r2SCAN run on NaNCO (R3m), 7.5 GPa finished: cell volume per atom = 12 Å^3/atom [expt.: NaNCO (R3m) at ambient pressure: volume = 13.93 Å³/atom (diffraction)]
r2SCAN run on MgCaO2 (magnesium calcium oxide) (R-3m) (remark: without LO-TO splitting) finished: highest phonon wavenumber at q = 0 (without LO–TO splitting) = 529 1/cm
r2SCAN run on RbLiMgS2 (rubidium lithium magnesium sulfide) (I-4m2) finished: average lattice thermal conductivity at 300 K = 2.554 W m-1 K-1, κL (⊥ c, 300 K) = 3.346 W m-1 K-1, κL,c(300 K) = 0.970 W m-1 K-1, mean κ_lat of the monoisotopic crystal at T = 300 K = 2.632 W m-1 K-1
r2SCAN run on V3MoCu4Al4 intermetallic (I4mm) finished: mass density = 6.282 g/cm³, mean nearest-neighbour distance = 2.513 Å, unit-cell parameter a = 4.374 Å, c lattice constant = 16.88 Å, average distance from V to its 14 nearest neighbors = 2.783 Å, average distance from Mo to its 14 nearest neighbors = 2.782 Å
MACE-MPA-0 (machine-learned potential) run on Ca3Ag2Si (calcium silver silicide) (P4/mmm) finished: C44 = 27.05 GPa, Poisson's ratio (Hill) = 0.283, aggregate compressional wave velocity VP = 3.905 km/s, speed of sound (shear waves, polycrystal) = 2.147 km/s, θD^el = 244.6 K
GLLB-SC run on TiZr2S3Se3 (P3m1) finished: me* = 0.93 m_e
r2SCAN run on ScHfCu4 intermetallic (P4/mmm), constrained to the ScHfAu4 lattice finished: electron-phonon resistivity at 300 K = 41 μΩ-cm
PBEsol run on Sc3Se2O2 (C2/m) finished: lowest zone-centre optic mode frequency (negative when imaginary) = 92.09 1/cm
r2SCAN+rVV10 run on HfZr2Pt3Ni3Zn3 (Imm2) finished: cell volume per atom = 15 Å^3/atom
PET-OMAD-S (machine-learned potential) run on Hf2In2N (hafnium indium nitride) (R-3m), 8 GPa finished: lowest zone-centre optic mode frequency (negative when imaginary) = 66.29 1/cm
r2SCAN run on epsilon-FeSi, (001)-plane biaxial strain: +2% finished: lowest zone-centre optic mode frequency (negative when imaginary) = 218.4 1/cm
r2SCAN run on hcp Au, uniaxial strain ε = -1% along [11-20] finished: DOS within ~0.2 eV of EF = 0.277 states/eV per atom, average Fermi velocity = 14.04 10⁵ m/s